Simulation summary

Crystal, Space group, System, Method, Remark, Result, expt.
InAlPSb, Pmm2, at 2 GPa, AM05, -, volume 26.6 Å³ per atom, -
A15 V₃Al, -, -, MACE-MPA-0 (machine-learned potential), -, formation energy -0.15 eV per atom, -
AuSO4, I-4, -, DFT-PBEsol, -, volume 13.6 Å³ per atom, AuSO4 (Pbca): volume 14.71 Å³/atom (diffraction)
tetragonal BaPdGe₃, #107, -, WC, doubtful: it includes the strain energy of another functional's geometry, formation energy -0.63 eV per atom, -
tetragonal In₂Ga₂BAs₅, #119, +3% uniaxial strain along [110], DFT-r2SCAN, -, volume 23.2 Å³ per atom, -
Y3Si2, P4/mbm, on the lattice of Sc3Si2, DFT-r2SCAN, -, density of states within about 0.2 eV of the Fermi level 0.728 states/eV per atom, -
K2NbSbO6, Fm-3m, on the lattice of K2NbBiO6, DFT-HSE06, -, calculated smallest direct gap 3.069 eV, -
rhombohedral Ga₃AlBN₅, #160, -, DFT-PBEsol, without LO-TO splitting, highest zone-center phonon frequency 1094 cm⁻¹, -
rhombohedral KCoSe₂, #160, -, DFT-HSE06, -, lowest optical phonon at the zone centre (negative if imaginary) 100.8 cm⁻¹, -
CsSrInBr6, P312, -, optB88-vdW, doubtful: it relaxed to a cell whose proportions differ from the given one's by over 8%, bulk modulus 11 GPa, -
tetragonal NaAgCaSnS₄, #82, -, DFT-r2SCAN, without LO-TO splitting, highest zone-center phonon frequency 337 cm⁻¹, -
CdS, Pmmn, -, mBJ, -, calculated band gap 2.73 eV, "CdS (hexagonal, P63mc): band gap 2.42 eV"